DFT-PBE run on defect chalcopyrite MnGa₂Se₄ finished: calculated density = 4.70 g/cm³, decomposition energy ΔEd (compound minus competing phases) = -10 meV atom⁻¹, cohesive energy = 3.36 eV atom⁻¹
DFT-r2SCAN run on ScCoNi₂ (P6₃/mmc) finished: volume per atom = 12.6 Å³/atom
r²SCAN+rVV10 run on RbCaLuSe₃ (P2₁/m) finished: theoretical energy band gap = 2.29 eV
DFT-r2SCAN run on CsNbO3 (C2/m) finished: net magnetic moment μ = 0.00 μ_B/atom
DFT-r2SCAN run on Y₅Pd₄ (C2/c) finished: E_f = -0.79 eV atom⁻¹
DFT-r2SCAN run on CsTcH₈ (P-62m) finished: theoretical energy band gap = 3.58 eV
r²SCAN+U run on cubic perovskite SrFeO₃ (Pm-3m) finished: bulk modulus B0 = 165 GPa; vs observed: bulk modulus = 146 GPa
DFT-r2SCAN run on Co9Se8 (Fm-3m) finished: E_f = -0.20 eV atom⁻¹; vs observed: formation enthalpy = -617.6 kJ/mol (298.15 K, direct synthesis calorimetry)
r²SCAN+rVV10 run on Pr₂Mo₄O₁₅ (P-1) finished: calculated density = 4.69 g/cm³, decomposition energy ΔEd (compound minus competing phases) = 18 meV atom⁻¹
DFT-r2SCAN run on K2ZnMnF6 (Fm-3m) finished: shear modulus = 35 GPa, tensile modulus = 91 GPa
DFT-r2SCAN run on SrWMoO₇ (Aem2) finished: net magnetic moment μ = 0.00 μ_B/atom
r²SCAN+rVV10 run on Cs₃Y₇Se₁₂ (Pnnm) finished: mass fraction released as Se in the first step = 4.8 %